Computed values

Calculations on copper replacing manganese in In2MnS2Se2 (space group Cm) (1 out of 4) with DFT-PBEsol yield a length of lattice vector a of 6.848 angstrom, a b-axis length of 3.961 angstrom, a cell parameter along the c axis of 12.36 angstrom, a mean distance between the dopant and its 5 nearest neighbours of 2.482 angstrom and a change in average atomic volume of -0.697 %. Calculations on Al5W (space group P-1) with DFT-r2SCAN yield a length of lattice vector a of 4.898 angstrom, a b-axis length of 4.898 angstrom and a cell parameter along the c axis of 9.181 angstrom. With DFT-PBEsol, we obtain for Sn7In6 (space group R-3m) a length of lattice vector a of 6.424 angstrom, a cell parameter along the c axis of 30.21 angstrom, a mass density of 7.012 g/cm3, a mean nearest-neighbor separation of 3.104 angstrom and a shortest interatomic distance of 3.051 angstrom. Calculations on manganese replacing iridium (14-fold site) in Al2Ir2CrTi2Mg (space group P-4m2) (1 out of 8) with DFT-PBEsol yield a length of lattice vector a of 4.303 angstrom, a cell parameter along the c axis of 6.133 angstrom, a mean distance between the dopant and its 14 nearest neighbours of 2.813 angstrom and a change in average atomic volume of -0.405 %. Calculations on strontium replacing uranium in PtU2C2 (space group I4/mmm) (1 out of 10) with DFT-PBEsol yield a length of lattice vector a of 3.495 angstrom, a cell parameter along the c axis of 12.45 angstrom, a mean distance between the dopant and its 5 nearest neighbours of 2.665 angstrom and a change in average atomic volume of 1.431 %. With DFT-r2SCAN, we obtain for Sn2GeSi (space group P63mc) a length of lattice vector a of 4.257 angstrom and a cell parameter along the c axis of 14.27 angstrom. With r2SCAN+D3(BJ), we obtain for bromine replacing iodine (next to 3 Mg) in VMg2I6 (space group P-1) (1 out of 24) a length of lattice vector a of 4.115 angstrom, a b-axis length of 8.346 angstrom, a cell parameter along the c axis of 9.287 angstrom, a mean distance between the dopant and its 3 nearest neighbours of 2.717 angstrom and a change in average atomic volume of -0.848 %. With DFT-r2SCAN, we obtain for boron replacing carbon (site 1 of 4) in ordered Sn0.125Si0.875C (space group C2) (1 out of 24) a length of lattice vector a of 9.966 angstrom, a b-axis length of 4.448 angstrom, a cell parameter along the c axis of 8.905 angstrom, a mean distance between the dopant and its 4 nearest neighbours of 1.970 angstrom and a change in average atomic volume of 1.030 %. With rVV10, we obtain for PbO (space group P4/nmm) a length of lattice vector a of 4.081 angstrom and a cell parameter along the c axis of 4.991 angstrom. When PbO (P4/nmm) is measured, a = 3.98, c = 5.02 Å (tetragonal). Calculations on Sc substituting for Zr in Zr2Ag3 (space group I4/mmm) (1 in 10) with DFT-r2SCAN yield a length of lattice vector a of 3.355 angstrom, a cell parameter along the c axis of 17.46 angstrom, a mean distance between the dopant and its 14 nearest neighbours of 3.205 angstrom and a change in average atomic volume of -0.031 %. With DFT-r2SCAN, we obtain for AlWO4 (space group Cmmm) a length of lattice vector a of 6.334 angstrom, a b-axis length of 6.638 angstrom, a cell parameter along the c axis of 2.825 angstrom, a mass density of 7.685 g/cm3, a mean nearest-neighbor separation of 1.896 angstrom and a shortest interatomic distance of 1.894 angstrom. Measurements on AlWO4 (C2/m) find a density of 7.69 g/cm³ (single crystal). With DFT-r2SCAN, we obtain for iron replacing silver in wurtz-stannite CdAg2GeS4 (1 out of 8) a length of lattice vector a of 7.815 angstrom, a b-axis length of 7.022 angstrom, a cell parameter along the c axis of 6.616 angstrom, a mean distance between the dopant and its 4 nearest neighbours of 2.338 angstrom and a change in average atomic volume of -1.298 %. Calculations on aluminum replacing titanium in TiS2 (space group I4_1/amd) (1 out of 8) with DFT-PBEsol yield a length of lattice vector a of 6.808 angstrom, a cell parameter along the c axis of 9.614 angstrom, a mean distance between the dopant and its 6 nearest neighbours of 2.408 angstrom and a change in average atomic volume of 0.423 %. Calculations on B substituting for Zn in ZnGaAlS4 (space group I-4) (1 in 5) with DFT-r2SCAN yield a length of lattice vector a of 5.195 angstrom, a mean distance between the dopant and its 4 nearest neighbours of 1.975 angstrom and a change in average atomic volume of -2.932 %. Calculations on TiAl3-type InPd3 (space group I4/mmm) with DFT-r2SCAN yield a length of lattice vector a of 4.115 angstrom and a cell parameter along the c axis of 7.548 angstrom. Measurements on InPd3 (I4/mmm) find a = 4.1, c = 7.476 Å. Calculations on AlV4C2 (space group Cmcm) with DFT-r2SCAN yield a length of lattice vector a of 3.034 angstrom, a b-axis length of 9.913 angstrom and a cell parameter along the c axis of 10.49 angstrom. Calculations on nitrogen replacing oxygen (site 4 of 8) in ZnCdGeO4 (space group Cm) (doped with 6.25% nitrogen) with DFT-r2SCAN yield a length of lattice vector a of 17.01 angstrom, a b-axis length of 3.205 angstrom, a cell parameter along the c axis of 6.098 angstrom, a mean distance between the dopant and its 4 nearest neighbours of 2.014 angstrom and a change in average atomic volume of 0.236 %. With DFT-r2SCAN, we obtain for gallium replacing aluminum in Al2NiSr (space group R-3m) (1 out of 16) a length of lattice vector a of 4.190 angstrom, a cell parameter along the c axis of 17.25 angstrom, a mean distance between the dopant and its 6 nearest neighbours of 2.550 angstrom and a change in average atomic volume of -0.326 %. With DFT-r2SCAN, we obtain for BSi2P (space group I-42d) a length of lattice vector a of 4.966 angstrom, a cell parameter along the c axis of 9.862 angstrom, a mass density of 2.675 g/cm3, a mean nearest-neighbor separation of 2.085 angstrom and a shortest interatomic distance of 2.015 angstrom. With DFT-r2SCAN, we obtain for La5As4S (space group Fmmm) a length of lattice vector a of 6.142 angstrom, a b-axis length of 6.144 angstrom and a cell parameter along the c axis of 30.70 angstrom. Calculations on vanadium replacing manganese in Mn4YLaSi4 (space group P4/mmm) (1 out of 12) with DFT-r2SCAN (remark: doubtful: the cells may be in different spin or electronic states, so their differences needn't come from the stated change) yield a length of lattice vector a of 4.096 angstrom, a cell parameter along the c axis of 10.66 angstrom, a mean distance between the dopant and its 4 nearest neighbours of 2.532 angstrom and a change in average atomic volume of 7.567 %. With DFT-r2SCAN, we obtain for lead replacing titanium in α-AuTi (1 out of 16) a length of lattice vector a of 3.341 angstrom, a cell parameter along the c axis of 6.124 angstrom, a mean distance between the dopant and its 14 nearest neighbours of 3.054 angstrom and a change in average atomic volume of 1.539 %. With DFT-PBEsol, we obtain for Ta substituting for Ti in Ca2TiIr3 (space group P63/mmc) (1 in 6) a length of lattice vector a of 5.561 angstrom, a cell parameter along the c axis of 7.977 angstrom, a mean distance between the dopant and its 6 nearest neighbours of 2.605 angstrom and a change in average atomic volume of 0.520 %. With DFT-r2SCAN, we obtain for phosphorus replacing arsenic (site 2 of 4) in Mn4As6S3 (space group R3m) (1 out of 12) a length of lattice vector a of 6.721 angstrom, a cell parameter along the c axis of 16.56 angstrom, a mean distance between the dopant and its 4 nearest neighbours of 2.336 angstrom and a change in average atomic volume of -1.550 %. Calculations on pyrochlore Lu2Ti2O7 (space group Fd-3m) with DFT-r2SCAN yield a length of lattice vector a of 10.03 angstrom, a mass density of 7.351 g/cm3, a mean nearest-neighbor separation of 2.013 angstrom and a mean separation ⟨d⟩ between titanium and its 6 closest neighbors of 1.954 angstrom. Measurements on it find a = 10.011 Å and a density of 7290 kg/m³. With DFT-r2SCAN, we obtain for iron replacing aluminum in Al2Ru (space group Fddd) (1 out of 32) a length of lattice vector a of 4.704 angstrom, a b-axis length of 7.970 angstrom, a cell parameter along the c axis of 8.796 angstrom, a mean distance between the dopant and its 10 nearest neighbours of 2.636 angstrom and a change in average atomic volume of -0.021 %. Calculations on boron replacing carbon in CaLa2CBi (space group P4/mmm) (doped with 25% boron) with DFT-r2SCAN yield a length of lattice vector a of 5.245 angstrom, a cell parameter along the c axis of 5.102 angstrom, a mean distance between the dopant and its 6 nearest neighbours of 2.644 angstrom and a change in average atomic volume of 1.673 %. Calculations on ordered Sc0.625Al0.375N (space group Pmmm) with DFT-r2SCAN yield a length of lattice vector a of 3.044 angstrom, a b-axis length of 4.399 angstrom and a cell parameter along the c axis of 12.24 angstrom. With DFT-r2SCAN, we obtain for iron replacing tungsten in Rh3W (space group P6_3/mmc) (1 out of 6) a length of lattice vector a of 5.450 angstrom, a cell parameter along the c axis of 4.343 angstrom, a mean distance between the dopant and its 12 nearest neighbours of 2.712 angstrom and a change in average atomic volume of -0.530 %. Calculations on BaAuSn (space group Cmcm) with DFT-PBEsol yield a length of lattice vector a of 4.699 angstrom, a cell parameter along the c axis of 9.724 angstrom, a mass density of 8.142 g/cm3, a mean nearest-neighbor separation of 3.010 angstrom and a mean separation ⟨d⟩ between barium and its 12 closest neighbors of 3.636 angstrom. Calculations on arsenic replacing selenium in ordered CuIn0.5Al0.5SSe (space group C2) (1 out of 10) with DFT-r2SCAN yield a length of lattice vector a of 7.822 angstrom, a b-axis length of 11.09 angstrom, a cell parameter along the c axis of 5.547 angstrom, a mean distance between the dopant and its 4 nearest neighbours of 2.421 angstrom and a change in average atomic volume of 0.092 %. With r2SCAN+rVV10, we obtain for MnTiTe4 (space group P-3m1) a length of lattice vector a of 3.830 angstrom and a cell parameter along the c axis of 12.79 angstrom.